First-principles data

Mg2Cu3Bi (space group #166) | vdW-DF-cx | formation energy per atom: 0.02 eV atom⁻¹
NbCr2C2 (space group R-3m) | HISS (remark: doubtful: the cell isn't fully relaxed) | theoretical energy gap: 0.00 eV
Ti2NbMoN4 (space group #187) | DFT-PBEsol | intrinsic resistivity at 300 K: 59.6 μΩ·cm
3R graphite (C) | r²SCAN+rVV10 | average volume per atom: 8.7 A^3/atom [measured: volume 8.74 Å³/atom (diffraction)]
Zn2Hg3STe4 (space group #8) | DFT-HSE06 | harmonic average of the effective mass of holes over crystal directions: 0.138 m_0
Bi2TaNbO8 (space group #5) | DFT-r2SCAN | orientationally averaged electronic relative permittivity εr,∞: 5.989 | mean long-wavelength refractive index: 2.447
InGaS2 (space group R3m), -1% uniaxial strain along [0001] | SCAN+rVV10 | theoretical energy gap: 1.35 eV
YTiIr2 (space group #123) | DFT-PBEsol | average volume per atom: 16.8 A^3/atom
MgPtAgIn (space group F-43m), on the lattice of MgPtCuIn | DFT-r2SCAN (remark: doubtful: two programs disagree under PBEsol) | intrinsic resistivity at 300 K: 5.3 μΩ·cm
Zn2SSe (space group #160), +1% (0001) biaxial strain | DD-RSH-CAM | theoretical energy gap: 3.05 eV
V8MoWAl2 (space group I4/mmm) | r²SCAN+SOC | density of electronic states g(E) within roughly 0.4 eV on either side of the Fermi level: 0.911 states/eV per atom | enthalpy of mixing ΔH_mix from the P4/mmm end members V4MoAl and V4WAl: 1.115 meV per atom
VMnSi2 (space group #216) | rSCAN (remark: doubtful) | density of electronic states g(E) within roughly 0.2 eV on either side of the Fermi level: 0.624 states/eV per atom | mean magnitude of the group velocity on the Fermi surface: 3.521 10⁵ m/s | spin polarization ratio near the Fermi energy: 44.77 % | maximum site-projected spin moment: 2.569 μ_B
Ti3NbRu4 (space group #47) | PET-MAD-S 1.6 (machine-learned potential) (remark: without LO-TO splitting) | ω_max(Γ): 264 cm^-1
SnSi3Ge6 (space group #8) | DD-PBE0 | theoretical energy gap: 0.54 eV
La3As2S (space group #71) | DFT-r2SCAN | formation energy per atom: -2.08 eV atom⁻¹
ScTaO4 (space group I-4m2), -2.25% uniaxial strain along [001], other dimensions held | DFT (LDA) | theoretical smallest valence-to-conduction band gap at the same k-point: 3.006 eV
K4Na2PAs (space group P-6m2) | WC | average volume per atom: 30.9 A^3/atom
MgLiAgTiSe4 (space group #82) | DFT-PBEsol | electron effective mass: 0.78 m_0
Lu2SiO5 (space group I41/amd) | DFT-r2SCAN | average volume per atom: 13.9 A^3/atom [measured: Lu2SiO5 (C2/c): volume 12.86 Å³/atom (293 K, diffraction)]
KCl2F (space group P4/mmm) | DFT-r2SCAN (remark: doubtful: two programs disagree under PBEsol) | static relative permittivity: 14.4
TaW4Mo (space group #164) | BLYP | average volume per atom: 16.9 A^3/atom
Ta4CP2N (space group #164) | LDA+SOC (remark: doubtful: it includes the strain energy of another functional's geometry) | formation energy per atom: -0.89 eV atom⁻¹
TiHf3Mo2C3 (space group #156) | MACE-MPA-0 (machine-learned potential) (remark: without LO-TO splitting) | ω_max(Γ): 482 cm^-1
MgZrIrAl (space group #216) | RPA@r²SCAN | formation energy per atom: -0.69 eV atom⁻¹
CdZn6Se7 (space group #160) | DFT-PBEsol (remark: doubtful) | static relative permittivity: 10.6
Hf4S5Te3 (space group Pm), +1.6% uniaxial strain along [100] | HSE06+D3(BJ) | average volume per atom: 24.5 A^3/atom
Mn6N (space group #162), (0001)-plane biaxial strain: +1.6%, cell clamped out of plane | DFT-PBEsol (remark: without LO-TO splitting) | ω_max(Γ): 660 cm^-1
BaNi2Si2N (space group #139) | WC | density of electronic states g(E) within roughly 0.2 eV on either side of the Fermi level: 0.430 states/eV per atom
RuRh3 (space group #221) | DFT (LDA) | average volume per atom: 13.2 A^3/atom
Zr4GeC2P (space group #187) | DFT-PBEsol | formation energy per atom: -1.05 eV atom⁻¹
Sc2SiGeSe6 (space group #146), -4.5% (0001) biaxial strain | r²SCAN+D3(BJ) (remark: without LO-TO splitting) | ω_max(Γ): 473 cm^-1
ScInAl2N4 (space group #160), +0.5% (0001) biaxial strain | DFT-r2SCAN | relative change in the (0001) interplanar spacing: -0.178 %